Calculated properties

According to HSE06, a (100) slab of Ti-V compound TiV5 (Cmmm, #65) (6.5 Å film) has a calculated energy gap of 0.00 eV. At the PET-MAD-S 1.6 (machine-learned potential) level, Vac_{Rh}^× (site 1 of 2) in barium rhodium germanide (BaRh3Ge2) (Imma, #74) (36-atom cell, from the pure elements) shows a formation energy of 1.53 eV. At the PBEsol level, Zr_{Mn}^× in manganese vanadium zirconium oxide (MnV2ZrO6) (R3, #146) (40-atom cell, from the pure elements) shows a formation energy of -3.41 eV. According to r2SCAN, L21 CeCu2In (remark: doubtful: the run may have ended in a false, metastable or unconverged electronic or spin state) has a maximum local spin moment of 0.003 μB. Experimentally, it has an ordered moment of 0.4 μB (single crystal, for Ce, neutron scattering). According to HSE06, Cs3TeO3F3 (R3, #146) has a calculated widest band gap in the vicinity of the Fermi level of 4.829 eV and a calculated gap between the highest occupied and lowest unoccupied levels of 4.829 eV. At the r2SCAN level, a (110) slab of Mn-Co-Ga compound MnCo2Ga8 (Cmmm, #65) (6.4 Å film) shows a density of states within about 0.2 eV of the Fermi energy of 0.438 states/eV per atom, a spin polarization near EF of -11.60 % and a maximum local spin moment of 2.964 μB. According to r2SCAN, AuCu4 (I4/mmm) has a mean atomic volume of 12.8 Å³ per atom. At the HISS level, Sn_{V}^× in vanadium tin sulfide (VSnS4) (Imma, #74) (36-atom cell) shows a total magnetic moment per cell of 5.045 μB and a maximum local spin moment of 1.828 μB. According to r2SCAN, V5Se2S2 (C2/m, #12) has a lattice parameter a of 12.71 angstrom, a unit-cell edge length b of 3.245 angstrom and a c-axis lattice parameter of 8.879 angstrom. At the r2SCAN level, the Mg-Ru-Pt compound Mg2RuPt9 (P4/mmm, #123) shows a lattice parameter a of 3.915 angstrom and a c-axis lattice parameter of 11.79 angstrom. According to r2SCAN, Bi_{Cd} in ordered Cd0.5Zn0.5Te (R3m, #160) (1 in 7) has a calculated widest band gap in the vicinity of the Fermi level of 1.278 eV and a calculated gap between the highest occupied and lowest unoccupied levels of 0.000 eV. According to PBEsol, the (100) surface of InGaSSe (Pmn21) (3.9 Å film) has an E_surf of 0.23 J/m².